Compound; Symmetry; System; experimental value; Theory; Remark; Result
Hf2TiRu; P4/mmm; +1.5% biaxial strain in the (001) plane, other dimensions held; -; TPSS; -; "electronic DOS in a window of about ±0.2 eV centered on the Fermi energy 1.339 states/eV per atom; average electron speed at the Fermi level 2.839 10⁵ m/s; energy difference ΔE with respect to the unstrained lattice 7.516 meV atom⁻¹; mean in-plane normal stress in the tension-positive convention 4.904 GPa"
NiAs-type BeTe; P6_3/mmc; at 20 GPa; -; SCAN; -; "electronic DOS in a window of about ±0.2 eV centered on the Fermi energy 0.151 states/eV per atom; average electron speed at the Fermi level 7.661 10⁵ m/s"
TiMnCoPt; Pmmm; -; -; DFT (PBEsol); -; "electronic DOS in a window of about ±0.2 eV centered on the Fermi energy 0.957 states/eV per atom; average electron speed at the Fermi level 2.888 10⁵ m/s; spin polarisation of the electronic states near the Fermi level -30.32 %; largest local magnetic moment (spin contribution) 2.847 Bohr magnetons; orbital magnetic moment μ_L of the most magnetic species 0.051 Bohr magnetons; shear modulus (VRH average) 58.02 GPa"
Cd6InSb; I4/mmm; on the lattice of Au6InSb; -; OFR2; doubtful; electronic DOS in a window of about ±0.2 eV centered on the Fermi energy 0.401 states/eV per atom
RuP; Pnma; at 8 GPa; -; DFT (PBEsol); -; electronic DOS in a window of about ±0.2 eV centered on the Fermi energy 0.499 states/eV per atom
PtNi; P2_13; -; Ni0.5Pt0.5 (alloy, Fm-3m): ordered moment 0.28 μB (for Ni, magnetic diffuse neutron scattering); hybrid DFT (HSE06); -; "electronic DOS in a window of about ±0.2 eV centered on the Fermi energy 0.296 states/eV per atom; spin polarisation of the electronic states near the Fermi level -31.43 %; largest local magnetic moment (spin contribution) 1.423 Bohr magnetons"
Y3PdNiCuSi3; P-6; -1.2% biaxial strain in the (0001) plane; -; MS1; -; electronic DOS in a window of about ±0.2 eV centered on the Fermi energy 0.295 states/eV per atom
Pd2Au3CuIn3; P-62m; at 5 GPa; -; DFT (PBEsol); -; electronic DOS in a window of about ±0.2 eV centered on the Fermi energy 0.303 states/eV per atom
delta-Pd2Al3; -; -; -; N12; -; electronic DOS in a window of about ±0.2 eV centered on the Fermi energy 0.248 states/eV per atom
Co2PdPt4; I4mm; -; -; hybrid DFT (HSE06); -; "electronic DOS in a window of about ±0.2 eV centered on the Fermi energy 0.542 states/eV per atom; spin polarisation of the electronic states near the Fermi level -48.30 %; largest local magnetic moment (spin contribution) 2.423 Bohr magnetons"
HfZr2CoNi2Al3; Amm2; -1% biaxial strain in the (001) plane; -; DFT (r2SCAN); -; "electronic DOS in a window of about ±0.2 eV centered on the Fermi energy 0.611 states/eV per atom; energy difference ΔE with respect to the unstrained lattice 2.359 meV atom⁻¹; mean in-plane normal stress in the tension-positive convention -2.345 GPa"
Zr6CSb; R-3; -; -; r2SCAN+SOC; -; electronic DOS in a window of about ±0.2 eV centered on the Fermi energy 0.512 states/eV per atom
Ni3In4Sn; P4mm; -; -; rev-vdW-DF2; doubtful; electronic DOS in a window of about ±0.2 eV centered on the Fermi energy 0.434 states/eV per atom
Sc3TiPd4; I4/mmm; +2% biaxial strain in the (001) plane, other dimensions held; -; DFT (r2SCAN); -; "electronic DOS in a window of about ±0.2 eV centered on the Fermi energy 0.854 states/eV per atom; energy difference ΔE with respect to the unstrained lattice 11.05 meV atom⁻¹; mean in-plane normal stress in the tension-positive convention 5.186 GPa"
Zr4Ag; C2/m; -; -; OFR2; -; electronic DOS in a window of about ±0.2 eV centered on the Fermi energy 1.110 states/eV per atom
ScZr4TiGe4; P4/m; -; -; DFT (PBEsol); -; "electronic DOS in a window of about ±0.2 eV centered on the Fermi energy 0.965 states/eV per atom; shear modulus (VRH average) 81.84 GPa; aggregate Young's modulus Y (VRH) 202.7 GPa; elastic stiffness c11 230.4 GPa; elastic stiffness c12 73.86 GPa; elastic stiffness c13 88.45 GPa"